Calculated properties

ordered Ge0.125Si0.875 (Pmn21), neutral silicon vacancy (site 7 of 7), 32-atom host supercell; DFT-HSE06; computed energy gap between occupied and unoccupied states 0.000 eV
SiC3O8 (C2); DFT-PBEsol; computed VBM–CBM gap 6.9 eV
Ba2Ag (P-3m1), Cd substituting for Ag, 1 in 9; r2SCAN+SOC; D(E) averaged from about 0.4 eV below to about 0.4 eV above E_F 1.050 states/eV per atom
1T-PdSe2 (P-3m1), Sn substituting for Pd, 1 in 9; rVV10; substitution energy E_sub 0.1 eV
Ca3TaO6 (R-3), neutral O vacancy (site 2 of 2), 40-atom cell; DFT-r2SCAN; D(E) averaged from about 0.4 eV below to about 0.4 eV above E_F 0.723 states/eV per atom
InCuSeS (P1); DFT-PBEsol; computed VBM–CBM gap 0.0 eV; vs expt.: InCuSeS (I-42d): band gap 1.25 eV (powder, diffuse reflectance)
Ta3Nb2VC6 (P3m1), Ti substituting for Ta (site 2 of 3), 1 in 12; DFT-r2SCAN (remark: doubtful: the cells may differ in a second way, such as a distortion that only some of them made, so their differences needn't come from the stated change); D(E) averaged from about 0.4 eV below to about 0.4 eV above E_F 0.352 states/eV per atom
Nb2Ti5(001) slab (C2/c), film thickness 13.4 Å; DFT-HSE06 (remark: doubtful: it includes the strain energy of another functional's geometry); γ_surf 2.3 J/m2
BiScSe3 (Cm); HSE06+D3(BJ); computed VBM–CBM gap 1.7 eV
Ba2InTe4 (P21/m); DFT-HSE06 (remark: doubtful); D(E) averaged from about 0.4 eV below to about 0.4 eV above E_F 0.012 states/eV per atom
Sr3Ir4Ga4 (I-42m), Ge substituting for Ga, 1 in 12; DFT-HSE06; substitution energy E_sub -0.3 eV
ordered GaSe0.5S0.5 (R3m), two-dimensional structure, 1 ML; rSCAN; computed VBM–CBM gap 2.7 eV
LaIrO5 (C2/c); HISS; D(E) averaged from about 0.4 eV below to about 0.4 eV above E_F 0.001 states/eV per atom; maximum site-projected spin moment 0.815 Bohr magnetons
ordered In0.4Ga0.6Sb(100) slab (I-4m2), film thickness 8.9 Å; DFT-HSE06; E_vac − E_CBM 3.8 eV
AgCd2AlS4 (Ama2); r2SCAN+D3(BJ); m_e* 0.20 mₑ
Mo2STe3 (P-6m2), neutral Mo-on-Te antisite (site 3 of 3), 36-atom cell; DFT (LDA); computed energy gap between occupied and unoccupied states 0.000 eV